Benchmark for C4H4N4O (P21/c)

### Volume
| source | value | notes |
|---|---|---|
| expt. | 11.82 Å³/atom | 293 K, diffraction |
| r²SCAN+rVV10 | 10.7 Å³/atom | calculated |